* TiVCN [No. 156]: DFT-r2SCAN (remark: without LO-TO splitting) top zone-centre optical mode 745 cm⁻¹
* RuSe<sub>2</sub> [No. 58]: PET-OMAD-S (machine-learned potential) (remark: without LO-TO splitting) top zone-centre optical mode 275 cm⁻¹
* tetragonal perovskite PbTiO<sub>3</sub>, under 20 GPa pressure: PET-OMAD-S (machine-learned potential) (remark: without LO-TO splitting) top zone-centre optical mode 600 cm⁻¹ [experiment: PbTiO3 (tetragonal, P4mm) at ambient pressure: highest zone-centre phonon = 794 cm⁻¹ (single crystal, A1(LO3) mode, Raman)]
* fluorite CdF2 [Fm-3m]: DFT (LDA) (remark: without LO-TO splitting) top zone-centre optical mode 318 cm⁻¹ [experiment: highest zone-centre phonon = 315 cm⁻¹ (300 K, Raman scattering)]
* Pt<sub>2</sub>CuAl [No. 123]: DFT-r2SCAN (remark: without LO-TO splitting) top zone-centre optical mode 255 cm⁻¹
* AuIn<sub>2</sub>Sn [No. 187]: MACE-MPA-0 (machine-learned potential) (remark: without LO-TO splitting) top zone-centre optical mode 113 cm⁻¹
* WV<sub>2</sub> [No. 227]: DFT-PBEsol (remark: without LO-TO splitting) top zone-centre optical mode 461 cm⁻¹
* InB<sub>3</sub>P<sub>4</sub> [No. 121]: DFT (LDA) (remark: without LO-TO splitting) top zone-centre optical mode 738 cm⁻¹
* In<sub>2</sub>AlN<sub>3</sub> [No. 119]: DFT-PBEsol (remark: without LO-TO splitting) top zone-centre optical mode 647 cm⁻¹
* MoAl5 [P6322]: PET-OMAD-S (machine-learned potential) (remark: without LO-TO splitting) top zone-centre optical mode 392 cm⁻¹
* TaRhCo<sub>2</sub> [No. 123]: MACE-MPA-0 (machine-learned potential) (remark: without LO-TO splitting) top zone-centre optical mode 231 cm⁻¹
* L11 PtCu, +1% (0001) biaxial strain: DFT-r2SCAN (remark: without LO-TO splitting) top zone-centre optical mode 242 cm⁻¹
* TaMo<sub>3</sub> [No. 221]: DFT-PBEsol (remark: without LO-TO splitting) top zone-centre optical mode 222 cm⁻¹
* AuCu3-type ScPd<sub>3</sub>: DFT-PBEsol (remark: without LO-TO splitting) top zone-centre optical mode 216 cm⁻¹
* zinc blende BP, +0.5% uniaxial strain parallel to [111]: DFT-PBEsol (remark: without LO-TO splitting) top zone-centre optical mode 811 cm⁻¹ [experiment: unstrained BP (zinc blende, F-43m): highest zone-centre phonon = 794 cm⁻¹ (300 K, Raman scattering)]
* LiCdP [No. 216], at the lattice parameters of LiZnP: optB88-vdW (remark: without LO-TO splitting) top zone-centre optical mode 373 cm⁻¹
* D022 TiAl<sub>3</sub> [No. 139], +1.6% strain along the [001] axis, no transverse cell relaxation: EAM (force field) (remark: doubtful: it relaxed to a cell whose proportions differ from the given one's by over 8%; without LO-TO splitting) top zone-centre optical mode 368 cm⁻¹
* CaMg<sub>2</sub>N<sub>2</sub> [No. 164]: DFT-PBEsol (remark: without LO-TO splitting) top zone-centre optical mode 494 cm⁻¹
* wurtzite BN, strained +0.75% in shear between [11-20] and [0001]: DFT-PBEsol (remark: without LO-TO splitting) top zone-centre optical mode 1117 cm⁻¹ [experiment: unstrained BN (hexagonal, AA' stacking, P63/mmc): highest zone-centre phonon = 1367 cm⁻¹ (infrared spectroscopy)]
* VGeSi [P4/nmm]: DFT-PBEsol (remark: without LO-TO splitting) top zone-centre optical mode 376 cm⁻¹
* Cu3Au-type Pt<sub>3</sub>Sn, under 6 GPa pressure: PET-OMAD-S (machine-learned potential) (remark: without LO-TO splitting) top zone-centre optical mode 185 cm⁻¹
* rock salt BaSe [No. 225], -3% uniaxial strain parallel to [111]: DFT-PBEsol (remark: without LO-TO splitting) top zone-centre optical mode 111 cm⁻¹ [experiment: unstrained BaSe (Fm-3m): highest zone-centre phonon = 100 cm⁻¹ (infrared reflection TO mode)]
* B2 MgAu: PET-OMat-S (machine-learned potential) (remark: without LO-TO splitting) top zone-centre optical mode 188 cm⁻¹
* In [No. 64]: optB88-vdW (remark: without LO-TO splitting) top zone-centre optical mode 145 cm⁻¹
* beta-Sn [No. 141], (001) biaxial strain, ε<sub>∥</sub> = +2.4%, ε<sub>⊥</sub> = 0: DFT-PBEsol (remark: without LO-TO splitting) top zone-centre optical mode 114 cm⁻¹ [experiment: unstrained Sn (beta-Sn, body-centred tetragonal, I41/amd): highest zone-centre phonon = 125.1 cm⁻¹ (300 K, Raman scattering)]
* AlB2-type ScB<sub>2</sub> [No. 191], under 1.5 GPa pressure: DFT-PBE (remark: without LO-TO splitting) top zone-centre optical mode 758 cm⁻¹
* α-Hf, under 1 GPa pressure: CHGNet 0.3.0 (machine-learned potential) (remark: without LO-TO splitting) top zone-centre optical mode 90 cm⁻¹
* rock salt TaC, (001) biaxial strain, ε<sub>∥</sub> = +1.6%, ε<sub>⊥</sub> = 0: DFT-r2SCAN (remark: without LO-TO splitting) top zone-centre optical mode 542 cm⁻¹
* cubic Li<sub>2</sub>S, under 1.5 GPa pressure: DFT-PBEsol (remark: without LO-TO splitting) top zone-centre optical mode 400 cm⁻¹ [experiment: Li2S (Fm-3m) at ambient pressure: highest zone-centre phonon = 373 cm⁻¹ (powder, Raman spectroscopy)]
* Ti<sub>3</sub>CdC [No. 221]: DFT (LDA) (remark: without LO-TO splitting) top zone-centre optical mode 696 cm⁻¹
* CaAs<sub>2</sub>O<sub>6</sub> [No. 162]: DFT-PBEsol (remark: without LO-TO splitting) top zone-centre optical mode 729 cm⁻¹
* CuAlTe<sub>2</sub> [No. 122]: DFT-PBEsol (remark: without LO-TO splitting) top zone-centre optical mode 315 cm⁻¹